We ran PBE+D3(BJ) on MgCaPI (space group R3m) and found that its density ρ is 3.582 g/cm3, its ⟨d_NN⟩ is 2.796 Å, its cell length a is 4.107 Å, its cell parameter along the c axis is 21.16 Å and its ⟨d_NN⟩ (I site, 6-fold coordination) is 3.280 Å.
When Sn (space group Pm-3m) is calculated with DFT-PBE, the density ρ is 6.691 g/cm3, the ⟨d_NN⟩ is 3.088 Å, the cell length a is 3.088 Å and the ⟨d_NN⟩ (Sn site, 3-fold coordination) is 3.088 Å. Experimentally, Sn (A5, I41/amd) has a density of 7.3 g/cm³ (298 K).
We ran DFT-PBEsol on cubic BAs (space group F-43m) and found that its density ρ is 5.212 g/cm3, its ⟨d_NN⟩ is 2.070 Å, its cell length a is 4.781 Å and its ⟨d_NN⟩ (As site, 4-fold coordination) is 2.070 Å. Experiment gives BAs (F-43m) a density of 5.22 g/cm³ and a = 4.777 Å (cubic, 298 K).
When CuPt (space group P63/mmc) is calculated with DFT-PBEsol, the density ρ is 16.06 g/cm3, the ⟨d_NN⟩ is 2.638 Å, the cell length a is 2.690 Å, the cell parameter along the c axis is 8.532 Å and the ⟨d_NN⟩ (Pt site, 12-fold coordination) is 2.664 Å. Measurements on CuPt (hongshiite, R-3m) find a density of 15.75 g/cm³.
When Hg2STe (space group P3m1) is calculated with DFT-PBEsol, the density ρ is 7.761 g/cm3, the ⟨d_NN⟩ is 2.616 Å, the cell length a is 4.380 Å, the cell parameter along the c axis is 7.223 Å and the ⟨d_NN⟩ (Hg site, 4-fold coordination) is 2.697 Å.
We ran DFT-PBE on TlSbO3 (space group R-3) and found that its density ρ is 5.925 g/cm3, its ⟨d_NN⟩ is 2.137 Å, its cell length a is 5.409 Å and its ⟨d_NN⟩ (Tl site, 3-fold coordination) is 2.571 Å. Experiment gives it a = 5.315, c = 21.514 Å (powder, X-ray diffraction).
We ran rev-vdW-DF2 on BiHgS2 (space group P3m1) and found that its density ρ is 6.280 g/cm3, its ⟨d_NN⟩ is 2.700 Å, its cell length a is 4.535 Å, its cell parameter along the c axis is 7.031 Å and its ⟨d_NN⟩ (Hg site, 4-fold coordination) is 2.720 Å.
We ran r²SCAN+D3(BJ) on ReMoSe4 (space group Cm) and found that its density ρ is 8.139 g/cm3, its ⟨d_NN⟩ is 2.504 Å, its cell length a is 13.16 Å, its lattice parameter b is 3.263 Å, its cell parameter along the c axis is 5.749 Å and its β (conventional cell) is 98.67 degrees.
When LaP3O8 (space group Cm) is calculated with DFT-PBEsol, the density ρ is 4.094 g/cm3, the ⟨d_NN⟩ is 1.662 Å, the cell length a is 15.02 Å, the lattice parameter b is 3.779 Å, the cell parameter along the c axis is 5.144 Å and the β (conventional cell) is 91.44 degrees.
We ran DFT-PBE on Ga4As3P (space group P-43m) and found that its density ρ is 4.831 g/cm3, its ⟨d_NN⟩ is 2.438 Å, its cell length a is 5.685 Å and its ⟨d_NN⟩ (Ga site, 4-fold coordination) is 2.462 Å.
When CdPbS2 (space group P4/mmm) is calculated with DFT-PBEsol, the density ρ is 7.000 g/cm3, the ⟨d_NN⟩ is 2.828 Å, the cell length a is 4.011 Å, the cell parameter along the c axis is 5.657 Å and the ⟨d_NN⟩ (Pb site, 6-fold coordination) is 2.834 Å.
We ran DFT-PBEsol on NbC (space group P63/mmc) and found that its density ρ is 6.775 g/cm3, its ⟨d_NN⟩ is 2.120 Å, its cell length a is 3.672 Å, its cell parameter along the c axis is 4.404 Å and its ⟨d_NN⟩ (Nb site, 5-fold coordination) is 2.153 Å. In experiments on NbC (cubic, Fm-3m), the density is 7.82 g/cm³ (theoretical (fully dense)).
When Mg3Cs2N2Se (space group P6/mmm) is calculated with DFT-PBE, the density ρ is 2.768 g/cm3, the ⟨d_NN⟩ is 2.553 Å, the cell length a is 6.630 Å and the ⟨d_NN⟩ (Mg site, 2-fold coordination) is 1.914 Å.
We ran DFT (r2SCAN) on InGaSc2N4 (space group Pm) and found that its density ρ is 4.931 g/cm3, its ⟨d_NN⟩ is 2.037 Å, its cell length a is 5.332 Å, its lattice parameter b is 3.460 Å, its cell parameter along the c axis is 6.031 Å and its β (conventional cell) is 90.09 degrees.
We ran DFT-PBE on NbSnSr2O6 (space group P4/mmm) and found that its density ρ is 5.771 g/cm3, its ⟨d_NN⟩ is 2.207 Å, its cell length a is 4.106 Å, its cell parameter along the c axis is 8.242 Å and its ⟨d_NN⟩ (Nb site, 6-fold coordination) is 2.035 Å.
We ran rev-vdW-DF2 on TiOS (space group P3m1) and found that its density ρ is 3.488 g/cm3, its ⟨d_NN⟩ is 2.132 Å, its cell length a is 3.170 Å, its cell parameter along the c axis is 5.248 Å and its ⟨d_NN⟩ (Ti site, 6-fold coordination) is 2.206 Å.